Calculations on monoclinic hafnia (based on the r2SCAN crystal structure) with G₀W₀@HSE06 yield a theoretical lowest direct bandgap of 6.67 eV. When it is measured, the smallest direct gap is 5.61 eV (monoclinic, powder, 300 K, diffuse reflectance).
With vdW-DF-cx, we obtain for Bi7O5F11 (C2) a theoretical lowest direct bandgap of 3.99 eV. Experimentally, it has a band gap of 4.05 eV (UV-vis diffuse reflectance).
Calculations on cesium mercury tin selenide (Cs₂HgSn₃Se₈) (P2₁2₁2₁, no. 19) (r2SCAN+rVV10 optimized structure) with r2SCANh yield a theoretical lowest direct bandgap of 1.94 eV. Experiment gives Cs2HgSn3Se8 (P212121) a band gap of 1.96 eV (orthorhombic).
Calculations on orthorhombic calcium stannate with DFT-LDA yield a theoretical lowest direct bandgap of 2.97 eV.
Calculations on paraelectric antimony sulfoiodide with LAK yield a theoretical lowest direct bandgap of 2.18 eV. Experiment gives SbSI (Pnma) a smallest direct gap of 1.88 eV (paraelectric, along c, 298 K, E parallel to c, absorption edge).
With hybrid DFT (HSE06), we obtain for chalcopyrite silver indium selenide (r2SCAN+rVV10 optimized structure) a theoretical lowest direct bandgap of 0.93 eV. When it is measured, the band gap is 1.2 eV (chalcopyrite, direct).
Calculations on indium(I) bromide (Cmcm, no. 63) with r2SCAN0 yield a theoretical lowest direct bandgap of 2.84 eV. Measurements on InBr (Cmcm) find a smallest direct gap of 2.33 eV (2 K, polarised reflection).
With r2SCAN0, we obtain for ferroelectric lithium niobate a theoretical lowest direct bandgap of 6.31 eV. Experimentally, it has a smallest direct gap of 3.8 eV (single crystal, optical absorption).
Calculations on NaBaP3O9 (P212121) (on the r2SCAN structure) with r2SCANh yield a theoretical lowest direct bandgap of 7.23 eV.
Calculations on olivine-type cadmium orthogermanate with PBE0 yield a theoretical lowest direct bandgap of 3.54 eV.
With hybrid DFT (HSE06), we obtain for IrSb3 (Im-3) a theoretical lowest direct bandgap of 0.73 eV.
With G₀W₀@HSE06, we obtain for cubic zinc selenide (based on the r2SCAN crystal structure) a theoretical lowest direct bandgap of 3.01 eV. Experimentally, it has a band gap of 2.67 eV (300 K, direct).
Calculations on szomolnokite (FeSO4·H2O) (C2/c) with PBE0 yield a theoretical lowest direct bandgap of 5.16 eV.
With rev-vdW-DF2, we obtain for cesium samarium cadmium selenide (CsSmCdSe₃) (Cmcm, no. 63) (remark: 4f levels left out) a theoretical lowest direct bandgap of 1.94 eV. In experiments on it, the band gap is 2.47 eV (single crystal, (010) face).
Calculations on perovskite potassium cobalt fluoride (Pm3̄m, no. 221) with r2SCANh yield a theoretical lowest direct bandgap of 3.82 eV.
Calculations on wittichenite BiCu₃S₃ with r2SCAN0 yield a theoretical lowest direct bandgap of 2.73 eV. In experiments on BiCu3S3 (P212121), the smallest direct gap is 1.18 eV (film, 80 K, optical absorption onset).